HSE06 gives HB4O5F3 (P21) a calculated E_gap of 10.02 eV. r2SCAN predicts that Mg4HgIn (Pmmm) has a magnetic moment of 0.00 μB/atom. r2SCAN+rVV10 predicts that LuAl2 (P6/mmm) has a formation energy from the elements of -0.51 eV/atom. r2SCAN+U predicts that MnF2 (Fm-3m) has a formation energy from the elements of -2.93 eV/atom. In the lab, MnF2 (P42/mnm) shows a formation enthalpy of -795 kJ/mol (single crystal, 298 K). DD-r2SCANH with spin-orbit coupling gives LaAgO2 (R-3m) a calculated E_gap of 3.54 eV. r2SCAN gives calcium titanate (R3c) a magnetic moment of 0.00 μB/atom. HSE06 predicts that CsAlH4 (I41/amd) has a calculated lowest direct bandgap of 5.56 eV. r2SCAN+rVV10 predicts that SrBrCl (Pnma) has a mean atomic volume of 27.1 Å^3/atom. r2SCAN predicts that In3Al3Si5O16 (P21) has a magnetic moment of 0.00 μB/atom. r2SCAN+rVV10 gives PbLa2S4 (Cc) a crystallographic density Dx of 6.03 g/cm³, an energy above the lowest-energy combination of other phases of -1 meV per atom and an E_coh of 5.42 eV/atom. r2SCAN+D4 gives LuBiS3 (R3c) a crystallographic density Dx of 6.31 g/cm³ and an energy above the lowest-energy combination of other phases of 32 meV per atom. r2SCAN+rVV10 predicts that Ba2CaLaSb3 (P213) has a magnetic moment of 0.00 μB/atom. HSE06 predicts that LiCuO (I4/mmm) has a formation energy from the elements of -1.26 eV/atom. In experiments on LiCuO (I4/mmm), the formation enthalpy is -391.9 kJ/mol (powder, 298 K, oxide melt drop solution calorimetry). r2SCAN+D4 predicts that Y2ONCl (I-4m2) has a formation energy from the elements of -2.63 eV/atom. r2SCAN+rVV10 predicts that Na2MgH4 (Cmce) has a crystallographic density Dx of 1.47 g/cm³ and an E_coh of 2.22 eV/atom. a learned potential, in random cells that it relaxed and DFT didn't predicts that TaSeS (P63/mmc) (pair: S Se) has a chemical ordering energy from an ML potential on its own optimized structures, without DFT reoptimization of -5 meV per atom. r2SCAN predicts that RbNaSiO3 (Pna21) has a total (electronic + ionic) dielectric constant of 7.1. HSE06 predicts that LiLuO2 (I41/amd) has a calculated lowest direct bandgap of 5.89 eV. HSE06 predicts that Na2SrCdBi2 (Pmc21) has a calculated E_gap of 0.00 eV. r2SCAN+rVV10 predicts that AcGaO3 (R3m) has a min. optical phonon freq. of -106 cm^-1 and a highest zone-centre vibrational frequency including the LO shift of 757 cm^-1. r2SCAN gives TiFe (Pm-3m) a formation energy from the elements of -0.23 eV/atom. As measured, it has a formation enthalpy of -45 kJ/mol (at 298 K, by solution calorimetry). LDA predicts that beta-molybdenum diboride has an absorption length at 30.4 nm (TDDFT) of 11.0 nm, an absorption length at 58.4 nm (TDDFT) of 6.5 nm, a reflectivity at 30.4 nm (TDDFT) of 1.91 % and a reflectivity at 58.4 nm (TDDFT) of 40.1 %. r2SCAN gives Nb2HTe4 (R3m) a crystallographic density Dx of 6.65 g/cm³, an E_coh of 4.01 eV/atom and a density of states at the Fermi level of 0.10 per eV per atom. TASK gives LiCd2Br2Cl3 (P3m1) an excess of the minimum direct energy gap over Eg (DFT, TASK functional) of 0.13 eV.